DFT results

When Zn₂STe (space group P3m1, no. 156) (P3m1 configuration, 12% heteroatomic pairs) is calculated with LDA, the V/N is 22.9 Å^3/atom.
We ran PBEsol on LiAlNb₂O₆ (space group Pmm2, no. 25) (pressure: 8 GPa) and found that its V/N is 10.7 Å^3/atom.
When InAu₂Sb₃ (space group P3m1, no. 156) (pressure: 1.5 GPa) is calculated with r2SCAN (remark: doubtful), the V/N is 30.0 Å^3/atom.
We ran MACE-MPA-0 (machine-learned potential) on Pt₅IrGe₂Si (space group Pm, no. 6) and found that its bulk modulus B is 172 GPa.
When In₃PSb₂ (space group Imm2, no. 44) (ε_[100] = +1.5%, uniaxial) is calculated with revPBE+D3, the calculated band-gap energy is 0.00 eV.
When unstrained CdGa2O4 (Fd-3m) is measured, the band gap is 3.5 eV (powder, diffuse reflectance). We ran RPBE on spinel cadmium gallate (biaxially strained by -0.5% in the (001) plane) and found that its calculated minimum vertical band gap is 2.021 eV.
We ran EAM (force field) on AlTaCo₆ (space group P4/mmm, no. 123) (remark: without LO-TO splitting) and found that its top zone-centre optical mode is 324 cm-1.
When TaW₂ReSe₈ (space group Pmm2, no. 25) (ε_[001] = +0.8%, uniaxial) is calculated with PBE+D3(BJ) (remark: doubtful), the maximum spin magnetic moment on a single atom is 0.129 μ_B.